First-principles data

InSc₂YN₄ in Pmm2 was studied in GGA-PBEsol, where its volume equals 12.4 Å³ per atom.
Within GGA-PBE, GaInO₃ in I4/mcm is found to have a volume of 11.3 Å³ per atom. Measurements on GaInO3 (P63/mmc) find a volume of 11.42 Å³/atom (diffraction).
GeBi₄Te₇ in P3̄m1 was studied in GFN1-xTB (tight binding), where its volume equals 28.9 Å³ per atom.
GaIn₂BiO₆ in R3 was studied in r2SCAN meta-GGA, where its volume equals 12.6 Å³ per atom.